First-principles data

zirconium tantalum carbide (Zr3Ta4C7) (C2/m), Sc substituting for Zr (site 1 of 2), 1 out of 9
functional: optB88-vdW
density of states within about 0.4 eV of the Fermi level: 0.262 states/eV per atom

actinium iron nitride (Ac2FeN3) (Immm), Ti substituting for Fe, 1 out of 6
functional: r2SCAN meta-GGA
remark: doubtful: the moment doesn't fit the electron count, so bands are partly filled on this k-mesh
net spin moment of the cell: 2.445 μB
largest spin moment on one atom: 2.607 μB

potassium sodium palladium selenide (KNaPdSe2) (Cmc2_1), (110) face, thickness t = 10.7 Å
functional: DFT (PBEsol)
surface energy: 0.83 J/m2

vanadium iron sulfide (VFe5S8) (Pm)
functional: SCAN+rVV10
remark: doubtful: it includes the strain energy of another functional's geometry
energy of mixing from V3S4 and Fe3S4 in the P63/m structure: 36.91 meV/atom

Mg-Mn-Rh compound MgMn2Rh3 (P4/mmm), (110) face, thickness t = 8.5 Å
functional: HSE06 hybrid DFT
work function: 4.31 eV

Co3PtPd2, (100) film, about 11 Å thick (on the ordered crystal's own axes), with Ni for the outermost Pd
functional: HISS
magnetic moment: 1.40 μB/atom

KNa4I5 (Immm), (100) surface, 4.6 Å film
functional: HSE06 hybrid DFT
calculated band gap: 4.46 eV

barium vanadium tin fluoride (BaVSn2F8) (P-1), (110) face, thickness t = 10.4 Å
functional: HSE06 hybrid DFT
remark: doubtful: the run may have ended in a false, metastable or unconverged electronic or spin state
work function: 3.54 eV

thallium cadmium indium bromide (TlCdInBr6) (P312), (11-20) face, thickness t = 10.5 Å
functional: HISS
ionization potential: 8.01 eV

molybdenum cobalt nickel silicide (Mo2CoNi3Si6) (Pm)
functional: MACE-MPA-0 (machine-learned potential)
shear modulus (Hill average): 56.89 GPa
Young's modulus (Hill average): 154.1 GPa
highest zone-centre vibration of the computed cell: 392.7 cm⁻¹
energy of mixing from MoNi2Si3 and MoCo2Si3 in the R3m structure: -13.93 meV/atom
Poisson's ratio (Hill average): 0.354
longitudinal speed of sound in a polycrystal: 6.458 km/s

Ag (Im-3m)
functional: SCAN
volume: 17.1 Å³/atom
expt.: Ag (Fm-3m): volume = 16.87 Å³/atom (diffraction)

cotunnite PbCl2(001) surface, thickness t = 19.9 Å
functional: HSE06 hybrid DFT
calculated band gap: 3.85 eV
expt.: PbCl2 (Pnma): band gap = 4.86 eV (probably a direct gap, at an unstated temperature, from optical spectra, on microcrystals embedded in NaCl)

magnesium rhodium silicide (MgRh2Si) (Fm-3m), (110) face, thickness t = 6.3 Å
functional: r2SCAN meta-GGA
mean distance to the nearest neighbour: 2.510 Å
distance between the film's outermost nuclei: 5.078 Å
shortest distance between two atoms: 2.453 Å

Si4CGe3(100) surface (I-42m), thickness t = 10.5 Å
functional: r2SCAN+SOC
remark: doubtful: it includes the strain energy of another functional's geometry
surface energy: 1.53 J/m2

Hf-V-Fe-W compound Hf4V3Fe3W2 (R-3m)
functional: r2SCAN meta-GGA
magnetic moment: 0.35 μB/atom

barium erbium nickel oxide (BaEr2NiO5) (Immm), (100) face, thickness t = 5.5 Å
functional: DFT (PBEsol)
remark: doubtful
magnetic moment: 0.52 μB/atom

HfTiSnSe5S (Cm)
functional: rev-vdW-DF2
calculated band gap: 0.00 eV

Cu2CdGeS3Te (Cm), Cl substituting for S (site 1 of 2), 1 out of 12
functional: HSE06 hybrid DFT
remark: doubtful: it includes the strain energy of another functional's geometry
substitution energy: 0.86 eV

Sr-Zn-Al compound SrZn2Al6 (P4/mmm)
functional: GAM
density of states within about 0.4 eV of the Fermi level: 0.424 states/eV per atom

MgPb4S2Se3 (R3m), (11-20) surface, 8.3 Å film
functional: PET-OMat-S (machine-learned potential)
remark: doubtful: the cells may differ in a second way, such as a distortion that only some of them made, so their differences needn't come from the stated change
surface energy: 0.21 J/m2

ZrCuGeAs (P4/nmm)
functional: r2SCAN meta-GGA
lattice constant a: 3.716 Å
lattice constant c: 9.645 Å
expt.: a = 3.716, c = 9.564 Å (single crystal, single-crystal X-ray diffraction)

zinc cadmium telluride (Zn2CdTe3) (Cmc2_1), neutral Cd antisite on the Zn site, simulation box of 36 atoms
functional: GW (G₀W₀@r2SCAN)
calculated widest gap near the Fermi level: 2.085 eV
calculated gap between filled and empty levels: 2.085 eV

SrBeAsH(11-20) surface (P3m1), thickness t = 7.9 Å
functional: PBEsol+D3(BJ)
remark: doubtful: it includes the strain energy of another functional's geometry
surface energy: 1.30 J/m2

cadmium manganese bromide (CdMn2Br6) (P-31m), nanosheet, 2L
functional: r2SCAN+rVV10
largest spin moment on one atom: 4.613 μB

hafnium titanium niobium nitride (HfTi2NbN4) (Cmmm), S substituting for N (next to 2 Hf, 2 Nb and 2 Ti), 1 out of 16
functional: r2SCAN+SOC
remark: doubtful: it includes the strain energy of another functional's geometry
substitution energy: 2.66 eV

CdHg3Se2Te2(11-20) surface (R3m), thickness t = 6.7 Å
functional: r2SCAN meta-GGA
ionization potential: 5.35 eV

Pd-Ni compound Pd3Ni (C2/m), Fe substituting for Ni, 1 out of 8
functional: PET-OMat-S (machine-learned potential)
substitution energy: -0.59 eV

ScOBr (Pmmn), nanosheet, 3L
functional: HSE06+D3(BJ)
calculated smallest direct gap: 4.915 eV
hole mass (harmonic mean over directions): 1.050 m_e

Al2O3 (Pm), N substituting for O (site 8 of 9), 1 in 18
functional: HSE06 hybrid DFT
remark: doubtful: it includes the strain energy of another functional's geometry
substitution energy: 5.40 eV

FeCo2Pt, (100) film, about 7 Å thick, with Cu for the outermost Fe
functional: HSE06 hybrid DFT
work function: 4.36 eV

AsS2 (P2_1), Co substituting for S (site 3 of 8), 1 out of 16
functional: PET-OMat-S (machine-learned potential)
remark: doubtful: it includes the strain energy of another functional's geometry
substitution energy: 1.30 eV

Ta5Mo4 (I4/mmm), (110) surface, 13.6 Å film
functional: DFT (PBEsol)
density of states within about 0.2 eV of the Fermi level: 0.799 states/eV per atom